Calculated properties

formula & symmetry & case & theory & remark & result & lab value \\
\hline
rock-salt BaO & - & - & hybrid DFT (HSE06) & - & theoretical smallest direct band-gap energy Eg,dir 3.27 eV & smallest direct gap 3.98 eV (NaCl type, single crystal, 2 K, direct gap at X point) \\
Ba2MgB6O12 & R-3 & - & hybrid DFT (HSE06) & - & theoretical band gap 7.08 eV & optical gap 6.97 eV (single crystal, UV transmission cut-off) \\
HfTi2N4 & Cmcm & temperature: 1600 & PET-MAD & - & difference between the highest and lowest coefficients of linear thermal expansion along the lattice axes over 300–1600 K, from molecular dynamics with a universal machine-learning interatomic potential 5.4 ×10⁻⁶ K⁻¹ & - \\
trigonal Ba8Pt8MoTe7O48 & No. 149 & - & r2SCANh & - & magnetic moment 0.00 μB per atom & - \\
rhombohedral NdFe12B6 & No. 166 & - & DFT (r2SCAN) & 4f moments left out & magnetic moment 1.36 μB per atom & saturation moment per atom 1.04 μB (SrNi12B6 type, metastable hexagonal phase) \\
monoclinic InAl31Si16Te16 & No. 3 & - & HSEsol & - & volume per atom 26.0 A^3/atom & - \\
tetragonal BaMg4Si3 & No. 123 & - & r2SCAN+rVV10 & - & bulk modulus B0 56 GPa & - \\
orthorhombic Sc6SiS4 & No. 63 & - & DFT (r2SCAN) & - & theoretical band gap 0.00 eV & - \\
Ca2Ir & Fm-3m & (110) surface & DFT (r2SCAN) & - & work function Φ 2.72 eV & - \\
Y2MgTe4 & Imma & - & the study of doping limits (r2SCAN+rVV10, against HSE06's band edges) & - & p-type Fermi-level pinning energy above the valence-band maximum 0.46 eV; E_CBM − E_pin for n-type doping -0.28 eV; min(n-type doping limit below CBM, p-type doping limit above VBM) -0.28 eV & - \\
(110)-oriented orthorhombic Pd5Al2Si surface & No. 55 & - & DFT (r2SCAN) & - & specific surface energy 1.49 J/m^2 & - \\
(51-1)-oriented monoclinic Au8Zn2Sb surface & No. 12 & - & DFT (r2SCAN) & - & specific surface energy 0.72 J/m^2 & - \\
hexagonal BaGaSi & No. 187 & - & DFT (r2SCAN) & - & volume per atom 26.7 A^3/atom & - \\
cubic PaScTc2 & No. 225 & - & DFT (r2SCAN) & - & density 10.67 g/cm3; signed distance to the hull of all other phases (positive above) -26 meV atom⁻¹; cohesive energy of the solid 6.09 eV per atom; electronic DOS g(EF) 0.65 per eV per atom & - \\
wolframite InTaO4 & - & - & r2SCAN+rVV10 & - & vertical energy gap from the conduction band edge to the next band up 0.53 eV; minimum VB1–VB2 splitting over states near the VBM 0.04 eV; minimum eigenvalue of the hole effective-mass tensor 2.43 m0; effective hole mass mh* along the direction of largest mass 3.27 m0; depth of the highest opposite-spin valence state below the valence band maximum 0.00 eV; energy separation between the highest and second-highest valence bands at the VBM k-point 0.25 eV & - \\
tetragonal ordered MgSe0.5S0.5 & No. 122 & - & r2SCAN+rVV10 & - & formation energy per atom -1.54 eV per atom & - \\
(10-17)-oriented calcite CaCO3 surface & No. 167 & - & r2SCAN+rVV10 & perhaps lowered by a distortion & specific surface energy 0.72 J/m^2 & CaCO3 (R-3c): surface energy 0.23 J/m² (single crystal, solid-vapour) \\
Nb6InBi & Pm-3 & (111) surface & DFT (r2SCAN) & - & specific surface energy 1.87 J/m^2 & - \\
TiSnSb & Fddd & (011) surface & the study of adsorption in HSE06 (starting from r2SCAN's structures) & - & HSE06 adsorption energy of H -0.03 eV & - \\
(13-3)-oriented monoclinic In5As3S3 surface & No. 8 & - & DFT (r2SCAN) & may be polar & specific surface energy 0.57 J/m^2 & - \\
hexagonal SrSn3O4 & No. 190 & neutral V_O defect, oxygen chemical potential at its upper limit & hybrid DFT (HSE06) & - & defect formation enthalpy ΔHf 3.79 eV & - \\
rhombohedral CoNiSi4 & No. 166 & - & DFT (r2SCAN) & - & r2SCAN electron-phonon resistivity at 300 K in the lowest-resistivity direction 6.32 uOhm cm; resistivity ratio of the least conductive to the most conductive direction at the r2SCAN level 1.05; electrical resistivity due to phonon scattering at 77 K, calculated with Ziman's formula and the r2SCAN functional 0.50 uOhm cm; r2SCAN phonon-limited TCR at 300 K 0.429 % per K; τ_Drude (300 K, r2SCAN) 22.6 fs; Drude plasma frequency calculated with r2SCAN 5.81 eV & - \\
DySbTe2Se & R-3m & - & r2SCAN+rVV10 & 4f moments left out & magnetic moment 0.00 μB per atom & - \\
Sn6SiO8 & P63mc & - & hybrid DFT (HSE06) & - & theoretical smallest direct band-gap energy Eg,dir 2.54 eV & - \\
Zn2As2O7 & C2/m & - & hybrid DFT (HSE06) & - & theoretical band gap 4.22 eV & - \\
alpha-FeSO4 & - & - & a search for hops corrected in HSE06 (with a learned potential, which alone relaxed some or all structures) & - & energy barrier for interstitial hydrogen migration in three dimensions with the HSE06 hybrid functional 0.879 eV & - \\
tetragonal LaHfPt & No. 139 & - & DFT (r2SCAN) & - & formation energy per atom -0.82 eV per atom & - \\
Al31WO48 & R3 & - & DFT (r2SCAN) & - & bulk modulus B0 254 GPa & - \\
Pd2AgAu & R3m & (0001) surface & RPBE & - & specific surface energy 0.60 J/m^2 & - \\
Ba2LuNbO6 & Fm-3m & - & hybrid DFT (HSE06) & - & volume per atom 14.7 A^3/atom & - \\
Y2HfO5 & Cmcm & - & hybrid DFT (HSE06) & - & theoretical smallest direct band-gap energy Eg,dir 5.96 eV; density 5.87 g/cm3; signed distance to the hull of all other phases (positive above) 30 meV atom⁻¹ & - \\
monoclinic Zn8Ta7O24(PO4) & No. 8 & - & r2SCANh & - & formation energy per atom -2.47 eV per atom & - \\